Calculated properties

crystal; symmetry; system; measured; theory; remark; result
Au2Pd5O8; P-1; -; -; r2SCAN meta-GGA; -; formation energy -0.42 eV atom⁻¹
TaO2F; P3121; -; "TaO2F (Pm-3m): optical gap = 4.1 eV (powder, diffuse reflectance); TaO2F (perovskite-type with empty A site, Pm-3m): band gap = 4.1 eV (powder, diffuse reflectance)"; HSE06 hybrid DFT; -; "calculated minimum direct band gap 4.82 eV; bandgap calculated with spin–orbit coupling (SOC) 4.56 eV"
Pa3AgN4S2; I-4m2; -; -; HSE06 hybrid DFT; without LO-TO splitting; highest-frequency Γ mode without LO–TO splitting 707 cm⁻¹
Sn3In3Li2; R-3m; -; -; r²SCAN, from the Fermi surface; -; direction-averaged plasma frequency 2.33 eV
Cd5Te4S; R3m; (11-23) surface; -; r²SCAN+rVV10; -; E_surf 0.43 J m⁻²
Cu2BaO4; Fmmm; -; -; HSE06+D3; -; "calculated minimum direct band gap 3.06 eV; bandgap calculated with spin–orbit coupling (SOC) 2.71 eV; density ρ 5.17 g/cm3; decomposition energy ΔE_d (compound minus competing phases) 28 meV/atom"
ordered Na0.5Li0.5TaO2; P-3m1; -; -; r2SCAN meta-GGA; -; total magnetic moment per atom 0.00 μB per atom
GeSe; P3m1; -; -; r²SCAN+D4; -; total magnetic moment per atom 0.00 μB per atom